Computed values

PBEsol run on K2HgCl4 [C2/m, No. 12] finished: average high-frequency dielectric constant = 3.146, directionally averaged long-wavelength refractive index = 1.774
rMS-RPBEl run on RhGaS [Pmn21, No. 31] finished: volume per atom = 16.2 Å^3/atom
MACE-MPA-0 (machine-learned potential) run on YCuGe [P63mc, No. 186], same cell size and shape as YAuGe finished: lowest Γ-point phonon frequency excluding acoustic modes (imaginary reported as negative) = 66.20 cm⁻¹
PBEsol run on CsBaSbBr6 [P312, No. 149] finished: elastic stiffness constant C33 = 6.85 GPa, elastic stiffness constant C44 = 4.34 GPa, ν_VRH = 0.359, polycrystalline P-wave velocity = 1.864 km/s, transverse elastic wave velocity in the polycrystal = 0.875 km/s, Debye temperature (elastic) = 82.51 K
AM05 run on ScZrGa [I4mm] finished: DOS within ~0.2 eV of EF = 0.730 states/eV per atom, mean Fermi speed = 3.299 10⁵ m/s
PBEsol+SOC run on CoCu5 [C2/m] finished: DOS within ~0.4 eV of EF = 0.765 states/eV per atom, maximum spin magnetic moment on a single atom = 1.402 Bohr magnetons, maximum absolute site-resolved orbital moment m_orb = 0.124 Bohr magnetons
CHGNet 0.3.0 (machine-learned potential) run on Pb2Sb2O4BrCl [Amm2], +1.6% uniaxial strain along [001] (remark: doubtful: it relaxed to a cell whose proportions differ from the given one's by over 8%) finished: elastic strain energy = 0.334 meV atom⁻¹, uniaxial stress (tension positive) = 0.284 GPa
PET-OMat-S (machine-learned potential) run on In2GaP2Sb [P3m1, No. 156] finished: enthalpy of formation = -0.13 eV per atom
HSE06 run on LaAuS2 [P21/m, No. 11], +1.2% axial strain in the [100] direction finished: computed band gap = 2.30 eV
r2SCAN run on InAsO4 [I41/a] finished: enthalpy of formation = -1.58 eV per atom; vs lab value: InAsO4 (phase not stated): formation enthalpy -233.8 kcal/mol (298 K)
BEEF-vdW run on carborundum (SiC) [P3m1, No. 156], (11-20) plane strained biaxially by +1.5% finished: lowest Γ-point phonon frequency excluding acoustic modes (imaginary reported as negative) = 164.9 cm⁻¹
r2SCAN+D3(BJ) run on 2H-NbS2 [P63/mmc], +2% uniaxial strain along [11-20] finished: a-axis length = 3.332 Å, c lattice constant = 11.92 Å, density = 4.491 g cm⁻³, average nearest-neighbor distance = 2.467 Å, shortest bond length from Nb to its first coordination sphere = 2.467 Å, maximum first-shell bond length around niobium = 2.483 Å; vs lab value: unstrained NbS2 (P63/mmc): a = 3.32, c = 11.97 Å (powder X-ray diffraction); unstrained NbS2 (hexagonal, P63/mmc): density 4.41 g/cm³
PET-OMAD-S (machine-learned potential) run on K4ZnSb2 [R-3m, No. 166] finished: bulk modulus K = 13 GPa
r2SCAN run on Ba3Al4O9 [R-3m, No. 166] (remark: doubtful) finished: directionally averaged hole effective mass (harmonic mean) = 1.954 m₀
PET-MAD-S 1.6 (machine-learned potential) run on HfNbCSn [P-6m2, No. 187] finished: enthalpy of formation = -0.69 eV per atom
r2SCAN+rVV10 run on Co2FeZn [P4/mmm] finished: magnetic moment = 1.53 Bohr magnetons per atom
PET-MAD-S 1.6 (machine-learned potential) run on MgPbCdSnTe4 [P2/m] finished: volume per atom = 30.6 Å^3/atom
r2SCAN+D3(BJ) run on Pt5Ga [P-62m, No. 189] finished: enthalpy of formation = -0.22 eV per atom
r2SCAN+SOC run on Cs3Au2I [Immm, No. 71], -1% axial strain in the [001] direction finished: elastic strain energy = 0.113 meV atom⁻¹, uniaxial stress (tension positive) = -0.070 GPa
PBEsol run on Zr2MoIn [P4/mmm, No. 123] finished: bulk modulus K = 127 GPa
PET-OMAD-S (machine-learned potential) run on Ga3BAsSb2P [Pm, No. 6] finished: volume per atom = 21.8 Å^3/atom
r2SCAN run on Ti4CuAg [P4/mmm] finished: density = 6.224 g cm⁻³, average nearest-neighbor distance = 2.761 Å, a-axis length = 2.933 Å, c lattice constant = 11.26 Å, mean bond length between the Cu site and its 12 nearest neighbours = 2.770 Å
r2SCAN+SOC run on AgIn2GaF6 [P-3m1, No. 164] finished: enthalpy of formation = -2.07 eV per atom
r2SCAN run on Al3NAs2 [I-4m2], at 4 GPa finished: volume per atom = 17.1 Å^3/atom
HSEsol run on full-Heusler Co2FeSi, -1.2% axial strain in the [001] direction finished: magnetic moment = 1.50 Bohr magnetons per atom; vs lab value: unstrained Co2FeSi (Fm-3m): saturation moment per atom 1.48 μB (1.8 K, SQUID magnetometry)
r2SCAN+rVV10 run on Sc3AlN4 [Cmmm, No. 65] finished: volume per atom = 10.7 Å^3/atom
PBEsol run on V4Rh4Ga2BiSb [I-4] finished: bulk modulus K = 163 GPa
r2SCAN run on In4AlP2As3 [R3m, No. 160] finished: a-axis length = 4.199 Å, c lattice constant = 51.51 Å, density = 4.896 g cm⁻³, average nearest-neighbor distance = 2.538 Å
PET-MAD-S 1.6 (machine-learned potential) run on In2S2Te [I41md, No. 109] finished: lowest Γ-point phonon frequency excluding acoustic modes (imaginary reported as negative) = 35.86 cm⁻¹, average lattice thermal conductivity at 300 K = 1.409 W/m-K, lattice contribution to the thermal conductivity normal to the c axis at 300 K = 1.374 W/m-K, phonon thermal conductivity along the c-axis at 300 K = 1.480 W/m-K, isotopically pure lattice thermal conductivity κ_pure at 300 K, averaged over x, y and z = 1.415 W/m-K
r2SCAN+D3(BJ) run on Li2AgBiF6 [R3] (remark: doubtful: it includes the strain energy of another functional's geometry) finished: enthalpy of formation = -2.57 eV per atom
BLYP run on LaYO4 [Cm, No. 8] finished: enthalpy of formation = -3.10 eV per atom
PBEsol+D3(BJ) run on BaSrNCl [R3m] finished: volume per atom = 23.8 Å^3/atom